Computed values

La7Se10 [#82] was studied in DFT-r2SCAN, where its formation energy equals -2.3 eV per atom.
Within DFT-r2SCAN, Bi2MgO6 [#62] is found to have a shear modulus of 39 GPa and a Young's modulus of 92 GPa.
The (1 1 0) facet of La2Tm3Ru2 [#15] was studied in DFT-PBEsol, where its work function equals 2.7 eV.
Within DFT-r2SCAN, MnAlSi62 [#160] is found to have a density of 2.33 g/cm³, an energy above competing phases of 59 meV/atom and a cohesive energy of 4.58 eV/atom.
The (3 1 0) facet of Y5SiTe4 [#87] was studied in DFT-r2SCAN (remark: on (310), with the saddle 0.04 eV below the gas), where its barrier to splitting gaseous NH3 in r2SCAN equals 0.00 eV.
Experimentally, ZnS (sphalerite, F-43m) has a band gap of 3.67 eV. Within DFT-HSE06, rock-salt ZnS [#225] is found to have a calculated least direct gap of 3.45 eV.
Ta3SbSe3 [#176] was studied in r2SCAN+rVV10, where its bulk modulus equals 86 GPa.
Within DFT-HSE06, LaCu16Be7AlGe7Se32 [#111] is found to have a calculated band gap of 0.9 eV.
Within r2SCAN+U, a neutral vacancy on the O sublattice (VO) in NiHfO3 [#148] is found to have a change of the net moment by a vacancy of 0.00 μB.
Within DFT-r2SCAN, Li3Cu12InTi4Te16 [#217] is found to have a net magnetic moment of 0.0 μB per atom.
Nb5Pb2Te2 [I4/mmm] was studied in r2SCAN+rVV10, where its formation energy equals -0.2 eV per atom.
Within r2SCAN+rVV10, KSc4Zr4Nb2C9F2 [#166] is found to have a Young's modulus of 265 GPa.
Within DFT-HSE06, Au2ScInO4 [#164] is found to have a volume of 14 Å³ per atom.
Ag3Sc2V3O12 [Ia-3d] was studied in DFT-HSE06, where its calculated least direct gap equals 3.79 eV.
Within r2SCANh, Mg11As4Se5 [#119] is found to have a volume of 25 Å³ per atom.
As measured, BaB2O4 (R-3c) has a volume of 14.01 Å³/atom (298 K, diffraction). Within DFT-r2SCAN, BaB2O4 [#167] is found to have a volume of 14 Å³ per atom.
NaLiBi2Se4 [P2/m] was studied in r2SCAN+rVV10, where its net magnetic moment equals 0.0 μB per atom.
In3BO3 [#176] was studied in DFT-r2SCAN, where its volume equals 16 Å³ per atom.
MoAs2Se [#2] was studied in HSE06+D3, where its net magnetic moment equals 0.0 μB per atom.
Within DFT-HSE06, Cu2SiSeS2 [#9] is found to have a calculated least direct gap of 2.24 eV and a density of 4.35 g/cm³.
Within DFT-r2SCAN, double perovskite Sr2NdBiO6 is found to have a density of 6.65 g/cm³ and an energy above competing phases of -25 meV/atom.
Within DFT-r2SCAN, Ta4Ru5 [#139] is found to have a shear modulus of 43 GPa and a Young's modulus of 121 GPa.
La16CuIr7O48 [P-1] was studied in r2SCANh (remark: the magnetic order is undecided), where its largest atomic moment equals 1.16 μB, its magnetisation equals 0.07 T and its lead of parallel spins over the best other order equals -6 meV per magnetic atom.
MnFeCo2 [Fm-3m] was studied in r2SCAN, from the Fermi surface, where its mean plasma frequency equals 3.22 eV.